First-principles data

Q: What does DFT-r2SCAN give for HfSn₃ in Cmmm?
A: The volume is 25.8 Å³/atom.

Q: What does DFT-r2SCAN give for TbFe₂Al₂B in P4/mmm?
A: The energy of formation is -0.36 eV/atom.

Task: estimate the r2SCAN+rVV10 result for Y₂Te₂S in Immm.
Answer: net moment 0.00 μB/atom

Task: estimate the r2SCAN+rVV10 result for Ti₂Se₅ in P-1.
Answer: calculated band gap 0.19 eV

Task: estimate the DD-r2SCANH with spin-orbit coupling result for BaAgCuSiSe₄ in I-4.
Answer: calculated band gap 1.77 eV

Q: What does DFT-r2SCAN give for MnIr₃ in R-3m?
A: The net moment is 0.00 μB/atom.

Q: What does r2SCAN+rVV10 give for GeSe2 in Pmc21 (no spin)?
A: The volume is 26.5 Å³/atom.

Task: estimate the DFT-r2SCAN result for YFeC₂ in Amm2.
Answer: density 5.63 g/cm³, cohesive energy 6.29 eV/atom and states at Fermi level 0.034 per eV per atom

Task: estimate the r2SCAN+D4 result for NbO₂I in Pnma.
Answer: volume 19.6 Å³/atom

Q: What does r2SCAN+DMFT at 600 K, paramagnetic give for Ag2Cu3O6 in P-1?
A: The largest instantaneous local moment along one axis by DMFT is 0.85 μB, the paramagnet's largest lasting local moment along one axis by DMFT is 0.33 μB and the paramagnet's gap by DMFT is 0.0 eV.

Task: estimate the r2SCAN+rVV10 result for Sr2Y2Se5 in Pnma.
Answer: volume 28.4 Å³/atom

Task: estimate the DFT-r2SCAN result for Y₃NiBS₇ in P6₃.
Answer: bulk modulus 74 GPa

Task: estimate the DFT-r2SCAN result for the (11-20) surface of YFe3Co2 in P6/mmm.
Answer: surface energy 2.02 J/m2

Task: estimate the DFT-r2SCAN result for the (015) surface of Mo2MnB4 in Immm.
Answer: work function 4.85 eV

Task: estimate the r2SCAN+rVV10 result for Ag(BF₄)F in P4/n.
Answer: volume 12.2 Å³/atom
As measured, it has a volume of 12.86 Å³/atom (diffraction).

Task: estimate the DFT-r2SCAN result for HfNbMn3Fe in P63mc.
Answer: bulk modulus 115 GPa

Q: What does DFT-r2SCAN give for a (103)-oriented Hf₂MnIn surface in P4/mmm (remark: perhaps lowered by a distortion)?
A: The surface energy is 1.55 J/m2.

Task: estimate the r2SCAN+U result for SrFe2O5 in Pmc21.
Answer: net moment 0.00 μB/atom

Task: estimate the r2SCAN+rVV10 result for MgGa₂TiO₆ in P2/c.
Answer: volume 10.3 Å³/atom

Q: What does DFT-r2SCAN give for a (111)-oriented VW surface in Pm-3m?
A: The surface energy is 3.53 J/m2.

Q: What does rev-vdW-DF2 give for La₁₂Cu₅Si₃BSe₁₂S₁₆ in P1?
A: The volume is 23.1 Å³/atom.

Task: estimate the DFT-r2SCAN result for TmFeRh₂ in Fm-3m (remark: 4f moments left out).
Answer: net moment 1.11 μB/atom

Q: What does DFT-PBEsol give for YCo₃Al₂ in P6/mmm?
A: The volume is 14.3 Å³/atom.

Q: What does r2SCAN+rVV10 give for WOI₂ in Pmmn?
A: The density is 6.63 g/cm³, the energy above competing phases is 61 meV/atom and the cohesive energy is 4.41 eV/atom.

Task: estimate the DFT-r2SCAN result for TiIr₃O₈ in P2.
Answer: energy of formation -1.44 eV/atom

Task: estimate the PBEsol+DMFT at 600 K with a fixed double counting result for NbC₆ in P6/mmm (double counting: fixed, bands: pbesol, kelvin: 600).
Answer: magnetic ions' share of the states at the poorer edge of the gap by DMFT, taken as 0 if there is no gap or a wide band sets it 0.00 %

Task: estimate the DFT-r2SCAN result for Co₅NiGe₃ in Pnma.
Answer: shear modulus 78 GPa and Young's modulus 206 GPa

Task: estimate the DFT-HSE06 result for SrCe₂Se₄ in I-42d.
Answer: calculated band gap 2.67 eV

Q: What does DFT-r2SCAN give for Mn₂Cu in Fddd?
A: The volume is 13.5 Å³/atom.

Task: estimate the DFT-r2SCAN result for a (100)-oriented Ge surface.
Answer: ionization energy 4.83 eV
As measured, Ge (Fd-3m) has an ionisation energy of 4.8 eV (photoelectric threshold).

Q: What does r2SCAN+rVV10 give for Cd₂Ga₃P₃Se₂ in Cmc2₁ (no spin)?
A: The volume is 23.1 Å³/atom.

Q: What does DFT-r2SCAN give for Al₂IrO₆ in P-31c?
A: The volume is 9.4 Å³/atom.